Simulation summary

compound, symmetry, system, functional, remark, result, measured
Bi2 Se1 Te2, "R3m, no. 160", -, HSE06@PBE, -, "theoretical direct gap Eg,dir 0.756 eV", "Bi2 Se1 Te2 (kawazulite, rhombohedral tetradymite-type, R-3m): band gap 0.3 eV (single crystal, 295 K, infrared reflectance with Kramers-Kronig analysis)"
P1 S3 Sn1, "R-3, no. 148", "Ga_{Sn} defect, 1 out of 6", LDA, doubtful, M_tot per cell 0.250 μB; largest single-site spin moment (m_max) 0.073 μB, -